Lattice constant a: calculated and measured

ZrRhSn (P-62c). Calculations give 7.353 Å with r2SCAN meta-GGA. Experiment gives 7.342 Å (X-ray diffraction).

Ba5Al5Pb (P-6m2). Calculations give 6.107 Å with r2SCAN meta-GGA and 6.095 Å with DFT (PBE). Experiment gives 6.069 Å (diffraction).

rucklidgeite (PbBi2Te4) (R-3m). Calculations give 4.442 Å with r²SCAN+rVV10, 4.535 Å with rVV10 and 4.471 Å with rev-vdW-DF2. Experiment gives 4.436 Å (trigonal) and 4.441 Å (trigonal).

Cs2TeCl6 (Fm-3m). Calculations give 10.08 Å with DFT-LDA. Measurements give 10.445 Å, 10.47 Å (K2PtCl6 type (J1_1)), 10.467 Å (single crystal, 293 K, single-crystal X-ray diffraction) and 10.45 Å (J1_1 (K2PtCl6 type)).

cubic Na3PSe4 (I-43m). Calculations give 7.309 Å with r2SCAN meta-GGA, 7.237 Å with DFT (PBEsol) and 7.385 Å with DFT (PBE). Experiment gives 7.309 Å (powder).

NiHg4 (Im-3m). Calculations give 6.033 Å with DFT (PBEsol) and 6.076 Å with r2SCAN meta-GGA. Experiment gives 6.01 Å (cI10) and 6.016 Å (bcc).

YbZnSn (P63mc). Calculations give 4.625 Å with r2SCAN meta-GGA. Experiment gives 4.647 Å (X-ray diffraction) and 4.649 Å (diffraction).

Co4Nb4Si7 (I4/mmm). Calculations give 12.58 Å with DFT (PBE). Measurements give 12.557 Å (Co4Zr4Ge7 type).